First-principles data

## Si5C3Ge2 (space group Cm)
PET-OMat-S (machine-learned potential) results
volume: 14 Å³ per atom

## CaMgF4 (space group P4/mmm)
PW91 results
volume: 12 Å³ per atom

## PbSiGe2 (space group Pmm2)
PET-OMAD-S (machine-learned potential) results
volume: 26 Å³ per atom

## indium phosphide
SevenNet-l3i5 (machine-learned potential) results
volume: 26 Å³ per atom
expt.: volume 25.41 Å³/atom (diffraction)

## PdCu3Ni2Co2 (space group Pmm2)
DFT (PBE) results
volume: 12 Å³ per atom

## calcium orthostannate (space group Pbam)
MACE-MPA-0 (machine-learned potential) results
volume: 14 Å³ per atom
expt.: volume 13.02 Å³/atom (diffraction)

## RuZrSr2O6 (space group I4/m)
DFT (PBEsol) results
volume: 13 Å³ per atom

## GaInAl2As2Sb2 (space group Pmm2)
PBE+D3(BJ) results
volume: 28 Å³ per atom

## ZnHgSeTe (space group R3m)
DFT (PBE) results
volume: 30 Å³ per atom

## Sn2Au (space group Fm-3m)
SevenNet-0 (machine-learned potential) results
volume: 26 Å³ per atom
expt.: Sn2Au (Pbca): volume 23.72 Å³/atom (diffraction)

## AgAl (space group P-6m2)
DFT (PBEsol) results
volume: 16 Å³ per atom
expt.: AgAl (R-3m): volume 17.18 Å³/atom (diffraction)

## In5AlAs4P2 (space group Pmm2)
PET-OMat-S (machine-learned potential) results
volume: 27 Å³ per atom

## NiB (space group Cmcm)
DFT (PBEsol) results
volume: 8 Å³ per atom
expt.: volume 8.02 Å³/atom (diffraction)

## GaBAsSb (space group R3m)
PET-MAD-S 1.6 (machine-learned potential) results
volume: 20 Å³ per atom

## zinc oxide
SevenNet-l3i5+D3(BJ) (machine-learned potential) results
volume: 12 Å³ per atom
expt.: volume 11.90 Å³/atom (293 K, diffraction)

## Sn2CuAg3 (space group Immm)
PET-OMat-S (machine-learned potential) results
volume: 20 Å³ per atom

## PbGeCSi (space group R3m)
DFT (PBE) results
volume: 20 Å³ per atom

## SnSi2Ge3 (space group I-4m2)
DFT (PBEsol) results
volume: 24 Å³ per atom

## HfSnO4 (space group P21/m)
DFT (PBEsol) results
volume: 12 Å³ per atom

## silicon (space group C2/m)
PET-OMat-S (machine-learned potential) results
volume: 21 Å³ per atom
expt.: Si (Fd-3m): volume 20.02 Å³/atom (diffraction)

## ordered Mg0.25Zn0.75O (space group P3m1)
PET-MAD-S 1.6 (machine-learned potential) results
volume: 12 Å³ per atom

## MgCd4HgSeS5 (space group Cm)
DFT (PBEsol) results
volume: 25 Å³ per atom

## In6C3Te2S (space group Cm)
MACE-MPA-0 (machine-learned potential) results
volume: 24 Å³ per atom

## In2AlGaP2As2 (space group Fmm2)
rev-vdW-DF2 results
volume: 25 Å³ per atom